When Y2Ru3RhB4C2 (C222) (on the lattice of Y2Co3RhB4C2) is calculated with TM (remark: doubtful: the average over energy may be far from the value at the Fermi level itself, and can even change the other way), the density of states within about 0.4 eV of the Fermi level is 0.615 states/eV per atom.
We ran HISS on Y₃FeMg₅ (P6̄2m) (remark: not the ground state) and found that its calculated band gap is 0.00 eV.
When Ti₂Cu₃ (I4/mmm) is calculated with r2SCAN, the formation energy is -0.09 eV per atom. Experimentally, it has a formation enthalpy of -46.8 kJ/mol (calorimetry).
We ran rev-vdW-DF2 on TaPt₄S₇Se₃ (P3m1) (applied [11̄00]–[0001] shear of +6.75%) and found that its density of states within about 0.4 eV of the Fermi level is 0.252 states/eV per atom, its energy relative to the unstrained cell is 2.719 meV/atom and its shear stress is -0.164 GPa.
When C₁₈H₄Cl₄N₄S₄ (P1̄) is calculated with DD-r2SCANH (remark: doubtful: the k-mesh, or the interpolation on it, may be too coarse), the calculated smallest direct gap is 2.516 eV.
When cubic CaSiO3 perovskite (Pm-3m) (at 6 GPa) is calculated with HSE06+BSE, the refractive index at 589 nm with excitons is 1.942. Measurements on CaSiO3 (wollastonite, P-1) at ambient pressure find a refractive index of 1.632 (at 589 nm, single listed value).
We ran PBEsol+D3(BJ) on Mg₂Ga₂O₂Se₃ (P3̄m1) and found that its volume is 17.7 Å³ per atom.
When LiRhSe₂ (R3̄m) is calculated with MACE-MPA-0 (machine-learned potential) (remark: without LO-TO splitting), the highest zone-center phonon frequency is 215 cm⁻¹.
When Sc₂RuPt (Fm3̄m) is calculated with HSE06, the volume is 16.8 Å³ per atom.
When Pd₆Cu₂B (Fm3̄m) is calculated with SCAN, the calculated band gap is 0.00 eV.
We ran PET-OMat-S (machine-learned potential) on ordered Rb₀.₅Na₀.₅AgSe (C2/m) and found that its bulk modulus is 7 GPa.
We ran SCAN on CdIn₂GeBi₄ (I4̄2m) and found that its density of states within about 0.2 eV of the Fermi level is 0.126 states/eV per atom.
When TaAs₂ (C2/m) is calculated with r2SCAN, the lattice constant a is 9.370 Å, the lattice constant b is 3.420 Å, the lattice constant c is 7.803 Å, the density is 10.13 g/cm³, the mean distance to the nearest neighbour is 2.602 Å and the β of the conventional cell is 119.8 °. Measurements on TaAs2 (C2/m) find a = 9.329, b = 3.385, c = 7.753 Å (powder XRD, on the paper's own axes) and a density of 10.34 g/cm³ (NbAs2 type, X-ray density, X-ray diffraction).
When ordered Ge₁.₅Si₁.₅C₄ (R3m) is calculated with HSE06, the calculated band gap is 1.48 eV.
When NbPt (P2/m) is calculated with MACE-MPA-0 (machine-learned potential), the bulk modulus is 229 GPa.
When ZnSnN₂ (R3m) (starting from the monoclinic Cm structure) is calculated with rev-vdW-DF2, the volume is 13.8 Å³ per atom.
When ordered In₀.₄Ga₀.₆As (Imm2) is calculated with LAK, the volume is 26.3 Å³ per atom.
We ran LDA on C₅H₄N₂O₂ (P2₁/m) (pressure: 4 GPa) (remark: doubtful: this method may have relaxed the cell to another structure than the given one) and found that its calculated band gap is 2.20 eV.
We ran r2SCAN on YRuPt (Imma) and found that its density of states within about 0.2 eV of the Fermi level is 0.673 states/eV per atom.
We ran r2SCAN on Cu₂CaGeS₂Se₂ (C2) and found that its calculated band gap is 1.33 eV.
When CoPd₅C₂ (C2) is calculated with r2SCAN, the volume is 12.5 Å³ per atom.
We ran MACE-MPA-0 (machine-learned potential) on NbMoW₅ (Cm) (under biaxial strain of +3% in the (001) plane, other dimensions fixed) and found that its energy relative to the unstrained cell is 60.24 meV/atom and its mean in-plane stress, positive in tension is 17.91 GPa.
When TiSiC₂ (R3m) is calculated with r2SCAN, the volume is 11.7 Å³ per atom.
When Y2PdZn (P4/mmm) is calculated with r2SCAN+rVV10, the formation energy is -0.65 eV per atom.
We ran LDA+SOC on Ta₂Mn₃Al (P4/mmm) (ε_biax = -3.6% in the (110) plane) and found that its calculated band gap is 0.00 eV.
We ran r2SCAN on BaSe (P6₃/mmc) and found that its volume is 36.3 Å³ per atom. Measurements on BaSe (Fm-3m) find a volume of 35.94 Å³/atom (diffraction).
When Mo₂FeGaN (P4/mmm) (in the Cr₂FeGaN lattice) is calculated with r2SCAN (remark: doubtful: a control may not isolate what it is meant to, or may not be quite as described), the density of states within about 0.2 eV of the Fermi level is 0.449 states/eV per atom, the spin polarisation near the Fermi level is -11.15 %, the shear modulus (Hill average) is 136.7 GPa, the Young's modulus (Hill average) is 351.9 GPa, the elastic constant C11 is 674.9 GPa and the elastic constant C12 is 139.8 GPa.
We ran PET-MAD-S 1.6 (machine-learned potential) on Cd₅Hg₂Te₇ (R3m) (ε_biax = -1.5% in the (0001) plane) and found that its volume is 34.7 Å³ per atom.
When Y₂SeO₆ (I4̄2m) (ε_biax = -1% in the (110) plane) is calculated with PET-MAD-S 1.6 (machine-learned potential), the volume is 13.3 Å³ per atom.
We ran HSE06 on Ni₃Ag (Pmm2) and found that its density of states within about 0.2 eV of the Fermi level is 0.396 states/eV per atom, its spin polarisation near the Fermi level is -44.13 % and its largest spin moment on one atom is 0.971 μB.
We ran r2SCAN-L on Ga₄SnSe₈ (R3m) and found that its calculated band gap is 0.00 eV.
When Cu2CdSiO2Te2 (C2) is calculated with SevenNet-0 (machine-learned potential), the formation energy is -0.74 eV per atom.